Calculated properties

Ga2SeTe2 (space group Cc)
functional: DFT-r2SCAN
static dielectric constant: 11.4

Pd<sub>2</sub>RaBaO<sub>6</sub> (space group #156)
functional: DFT-PBEsol
static dielectric constant: 14.9

CaAl2O4 (space group P21/m), +2.4% uniaxial strain along [100], other dimensions held
functional: DFT-PBEsol
static dielectric constant: 11.2

Al<sub>2</sub>SrS<sub>4</sub> (space group #97)
functional: DFT-PBEsol
static dielectric constant: 9.4

beta-Ge<sub>3</sub>N<sub>4</sub> (space group #176), 10 GPa
functional: DFT-r2SCAN
static dielectric constant: 9.4
observed: Ge3N4 (phase not stated): static permittivity = 6.5 (film)

CdBe2S2Se (space group Imm2)
functional: DFT-PBEsol
static dielectric constant: 9.2

monoclinic Cu<sub>2</sub>SiS<sub>3</sub>, under uniaxial strain of +2.4% in the [001] direction
functional: DFT-r2SCAN
static dielectric constant: 10.1

TlLi<sub>3</sub>I<sub>4</sub> (space group #65)
functional: DFT (LDA)
static dielectric constant: 39.2

ScLiRb<sub>2</sub>F<sub>6</sub> (space group #225), lattice fixed to that of Rb<sub>2</sub>LiGaF<sub>6</sub>
functional: DFT-r2SCAN
static dielectric constant: 7.2

WLiRbO<sub>4</sub> (space group #82)
functional: DFT-r2SCAN
static dielectric constant: 5.1

AuLaNaP (space group #216)
functional: DFT-PBEsol
remark: doubtful
static dielectric constant: 68.1

ZnAlAsS (space group R3m)
functional: DFT-PBEsol
remark: doubtful
static dielectric constant: 10.7

Ga<sub>2</sub>Mg<sub>2</sub>CaN<sub>4</sub> (space group #8), lattice fixed to that of CaMg<sub>2</sub>Al<sub>2</sub>N<sub>4</sub>
functional: DFT-PBEsol
static dielectric constant: 17.3

KB<sub>3</sub>S<sub>5</sub> (space group #1)
functional: DFT-r2SCAN
static dielectric constant: 6.2

Mg2Cd2Te3S (space group Cm)
functional: DFT-PBEsol
remark: doubtful
static dielectric constant: 9.6

W<sub>2</sub>YNaO<sub>8</sub> (space group #82)
functional: DFT-PBEsol
static dielectric constant: 12.6

zinc-blende MgSe
functional: DFT-r2SCAN
static dielectric constant: 6.7

ZnHgMg<sub>2</sub>Te<sub>4</sub> (space group #25), +1.6% equibiaxial strain in (100)
functional: r²SCAN+D3(BJ)
remark: doubtful
static dielectric constant: 11.0

Be<sub>2</sub>STe (space group #122)
functional: GAM
static dielectric constant: 8.8

BaCaPdO4 (space group P2/m)
functional: r²SCAN+D3(BJ)-ATM
remark: doubtful
static dielectric constant: 13.2

Ti<sub>2</sub>HfSiC<sub>4</sub> (space group #156)
functional: DFT-PBEsol
remark: doubtful
static dielectric constant: 27.2

AlKTe<sub>2</sub> (space group #5)
functional: DFT-PBEsol
static dielectric constant: 8.2

CsRbAs2F8 (space group C2)
functional: DFT-PBEsol
static dielectric constant: 6.7

WZnO<sub>4</sub> (space group #88)
functional: DFT-PBEsol
static dielectric constant: 29.5
observed: WZnO4 (P2/c): static permittivity = 15 (microwave permittivity)

ZnTlNaS<sub>2</sub> (space group #12), lattice fixed to that of NaTlCdS<sub>2</sub>
functional: DFT-PBEsol
remark: doubtful
static dielectric constant: 15.0

Y<sub>2</sub>In<sub>3</sub>SbTe<sub>6</sub> (space group #8)
functional: DFT-r2SCAN
remark: doubtful
static dielectric constant: 28.1

cristobalite-type GeO<sub>2</sub> (space group #92), -0.5% equibiaxial strain in (100)
functional: DFT-r2SCAN
static dielectric constant: 5.4
observed: unstrained GeO2 (P42/mnm): static permittivity = 14.5 (single crystal, in the basal plane, infrared reflectance)

Zn2CdS2Se (space group Cmc21)
functional: DFT-PBEsol
static dielectric constant: 9.8

BiRbK<sub>2</sub>F<sub>6</sub> (space group #146), +1% equibiaxial strain in (11-20)
functional: DFT-PBEsol
static dielectric constant: 6.4

α-BeO, strained +6.75% in shear between [1-100] and [11-20]
functional: DFT-PBEsol
static dielectric constant: 7.2
observed: unstrained BeO (P63mc): static permittivity = 6.8 (ceramic, at 1 MHz)

V<sub>2</sub>ZnO<sub>6</sub> (space group #5)
functional: DFT-PBEsol
remark: doubtful: a label or description may not fit the structure that was computed
static dielectric constant: 12.3
observed: V2ZnO6 (C2/m): static permittivity = 14.6 (polycrystal, microwave dielectric measurement)

ferroelectric orthorhombic HfO<sub>2</sub>, strained +1.2% in shear between [100] and [010]
functional: DFT-PBEsol
static dielectric constant: 22.3
observed: HfO2 (orthorhombic ferroelectric, Pca21): static permittivity = 30 (approximate value, polycrystalline film)